hybrid DFT (HSE06) predicts that cubic HfPbF6 [Fm-3m, No. 225] has a theoretical band gap of 7.12 eV. PBEsol+U+V gives monoclinic Fe3Zn2O6 [C2/m, No. 12] (element: Fe) a mean U by linear response of 6.27 eV, a mean V to the ligands by linear response of 0.81 eV and a d share of the valence-band top by PBEsol+U+V of 13 %. r2SCAN+U gives CaCo3O6 [P-6] an energy of formation of -1.50 eV/atom. AFQMC on cohesion (against r2SCAN) predicts that cubic ZnLiP [F-43m, No. 216] has a correction by AFQMC to the cohesive energy of 0.02 eV per atom. DFT (r2SCAN) predicts that AlVO4 [P21/c] has a volume of 16.6 Å³/atom. DFT (r2SCAN) gives KSbF6 [P42/mcm] a density of 3.43 g/cm³, an energy above competing phases of -241 meV/atom and a cohesive energy of 3.86 eV/atom. In the lab, KSbF6 (cubic, Ia-3) shows a density of 3.457 g/cm³. DFT (r2SCAN) gives hexagonal Zn3Cu2La [P6/mmm, No. 191] a density of 7.61 g/cm³, an energy above competing phases of -37 meV/atom, a cohesive energy of 3.00 eV/atom and a states at Fermi level of 0.47 per eV per atom. r2SCAN+U predicts that tetragonal Tc2Ni2Ba3O12 [P-4m2, No. 115] has an energy of formation of -2.08 eV/atom. r2SCAN+rVV10 gives monoclinic Y2Br3 [C2/m, No. 12] a density of 4.70 g/cm³ and a cohesive energy of 4.39 eV/atom. r2SCAN+rVV10 predicts that monoclinic VP2O7 [P2_1, No. 4] has a density of 3.03 g/cm³, an energy above competing phases of -9 meV/atom and a cohesive energy of 5.66 eV/atom. DFT (r2SCAN) gives LuNiGa [Imm2] a density of 9.85 g/cm³, an energy above competing phases of 48 meV/atom, a cohesive energy of 4.57 eV/atom and a states at Fermi level of 0.64 per eV per atom. DFT (PBE) gives trigonal GaSi2Se [P-3m1, No. 164] an energy of formation of -0.29 eV/atom. hybrid DFT (HSE06) predicts that tetragonal Ga2BeTe4 [I-4, No. 82] has a theoretical band gap of 1.64 eV. DFT (PBE) predicts that tetragonal U7N6Te4 [I4/mmm, No. 139] has a volume of 20.1 Å³/atom. DFT (r2SCAN) gives tetragonal V3AcSm2O12 [I4_1/amd, No. 141] a volume of 14.8 Å³/atom. DFT (r2SCAN) predicts that tetragonal IrSc2O6 [P4_2/mnm, No. 136] has a largest atomic moment of 1.10 μB, a magnetisation of 0.00 T and a lead of parallel spins over the best other order of -67 meV per magnetic atom. DFT (r2SCAN) predicts that rhombohedral NaAsTe2 [R-3m, No. 166] has a mass that the first step takes up as O2 of 2.0 %. DFT (PBE) predicts that orthorhombic VCu2KSe4 [Ama2, No. 40] has a volume of 25.7 Å³/atom. Experiment gives it a volume of 24.37 Å³/atom (293 K, diffraction). hybrid DFT (HSE06) gives Li2CaGe [Pnnm] a theoretical least direct gap of 0.82 eV and a density of 2.45 g/cm³. r2SCAN+U gives Cs3Fe3O2Cl8 [Imm2] a largest atomic moment of 3.58 μB, a magnetisation of 0.00 T and a lead of parallel spins over the best other order of -196 meV per magnetic atom. DFT (PBE) gives spinel V2ZnO4 a largest atomic moment of 1.35 μB, a magnetisation of 0.00 T and a lead of parallel spins over the best other order of -65 meV per magnetic atom. When it is measured, the ordered moment is 0.8 μB (for V). DFT (r2SCAN) predicts that ScTi4S4 [Cm] has an energy of formation of -1.47 eV/atom. r2SCAN+rVV10 gives cubic perovskite CdCsF3 [Pm-3m, No. 221] a density of 5.70 g/cm³, an energy above competing phases of -18 meV/atom and a cohesive energy of 3.73 eV/atom. In the lab, it shows a density of 5.639 g/cm³ (perovskite (cubic), 298 K, X-ray). DFT (r2SCAN) predicts that orthorhombic Mn6Si5 [Ibam, No. 72] has a net moment of 1.37 μB/atom. r2SCAN+U predicts that CoFe3O6 [Cm] has an energy above competing phases of 62 meV/atom. DFT (r2SCAN) predicts that cubic perovskite NiTlF3 [Pm-3m, No. 221] has a net moment of 0.00 μB/atom. Measurements on NiTlF3 (6H, P63/mmc) find a saturation moment per atom of 0.084 μB (77 K). DFT (r2SCAN) predicts that NbCo2Zn [I4/mmm] has a net moment of 0.00 μB/atom. r2SCAN+rVV10 predicts that rhombohedral SnLiF3 [R3m, No. 160] has a density of 4.71 g/cm³, an energy above competing phases of 12 meV/atom and a cohesive energy of 4.28 eV/atom. hybrid DFT (HSE06) gives tetragonal AuZnNaO2 [P4/nmm, No. 129] a theoretical band gap of 1.67 eV. DFT (r2SCAN) predicts that tetragonal BiIr2CsSb [I4mm, No. 107] has a density of 9.81 g/cm³, a cohesive energy of 4.20 eV/atom and a states at Fermi level of 0.31 per eV per atom. r2SCAN+U predicts that orthorhombic VMn2OF5 [Pmn2_1, No. 31] has an energy of formation of -2.87 eV/atom. DFT (r2SCAN) gives Mg3ZrCu2Hg2 [P4mm] a bulk modulus of 78 GPa.